First-principles data

ZnVO3 (zinc vanadium oxide) [#2], (001) surface plane, 5.0 Å film / HSE06 / highest spin magnetic moment among all atomic sites: 0.787 μB
CsPrS2 (cesium praseodymium sulfide) [#166], (11-20) surface plane, 8.4 Å film / HSE06 / highest spin magnetic moment among all atomic sites: 1.917 μB
Cs2RhF4Cl2 [#139] / r²SCAN / highest spin magnetic moment among all atomic sites: 0.666 μB
chromium thiophosphate (CrPS4) [#12] / r²SCAN / highest spin magnetic moment among all atomic sites: 2.846 μB; vs experiment: ordered moment 2.8 μB (for Cr, give or take 0.1, at 3 K, by neutron diffraction, on a powder)
MnZn2WO6 [R3] / r²SCAN+rVV10 (remark: not the ground state) / highest spin magnetic moment among all atomic sites: 4.245 μB
VSnS4 [P21/c], (001) surface, 9.3 Å film / HSE12 / highest spin magnetic moment among all atomic sites: 1.808 μB
ThCrS3 [Pnma] / HISS (remark: not the ground state) / highest spin magnetic moment among all atomic sites: 3.433 μB
V2OF4 [C2/c] / HSE06 / highest spin magnetic moment among all atomic sites: 1.963 μB
MnBiO4 (manganese bismuth oxide), slab model of the (110) surface, about 8 Å thick (on the ordered crystal's own axes) / HSE03 / highest spin magnetic moment among all atomic sites: 2.363 μB
gadolinium oxide (Gd2O3), slab model of the (11-20) surface, about 7 Å thick, with Ga for the outermost Gd / r²SCAN / highest spin magnetic moment among all atomic sites: 6.852 μB
K2NaMnCl6 [I4/m] / LDA / highest spin magnetic moment among all atomic sites: 3.910 μB
Ti2Mn3Te4 [Cm] / HSE06 (remark: doubtful) / highest spin magnetic moment among all atomic sites: 4.044 μB